{"compound": "triclinic Cs1 F6 H1 Hf1", "space_group": "P1, No. 1", "system": "on the lattice of TlHHfF6", "method": "DFT (PBEsol)", "wavenumber of the lowest-lying optical phonon at the Brillouin zone centre (negative if imaginary) [cm^-1]": 34.05}
{"compound": "monoclinic Au1 Cs2 Cu1 Se2", "space_group": "C2/m, No. 12", "method": "r2SCAN meta-GGA", "calculated Eg^dir [eV]": 1.744}
{"compound": "trigonal Hg1 Mn3 S2 Te2", "space_group": "P3m1, No. 156", "method": "HSE06 hybrid DFT", "remark": "not the ground state", "magnetization M [μ_B/atom]": 1.88}
{"compound": "hexagonal C2 Cu1 Sn1 Zr4", "space_group": "P-6m2, No. 187", "method": "MACE-MPA-0 (machine-learned potential)", "E_f [eV atom⁻¹]": -0.63}
{"compound": "tetragonal ordered Ta0.5Nb0.5CoSi0.5Ge0.5", "space_group": "I-4, No. 82", "method": "PET-OMat-S (machine-learned potential)", "E_f [eV atom⁻¹]": -0.54}
{"compound": "tetragonal Ba1 Ga4 Zn3", "space_group": "P4/mmm, No. 123", "method": "vdW-DF-C09", "V/N [Å³ per atom]": 19.8}
{"compound": "AgGaS2", "space_group": "P3m1", "method": "DFT-LDA", "remark": "doubtful", "one-third of the trace of the high-frequency dielectric tensor": 11.39, "zero-frequency electronic refractive index (directional average)": 3.375, "experiment": "AgGaS2 (I-42d): electronic permittivity = 5.7 (optical reflectivity); AgGaS2 (chalcopyrite, I-42d): refractive index = 2.4 (mid-infrared)"}
{"compound": "Ag4Br3Cl", "space_group": "Amm2", "method": "DFT-LDA", "calculated E_gap [eV]": 0.75}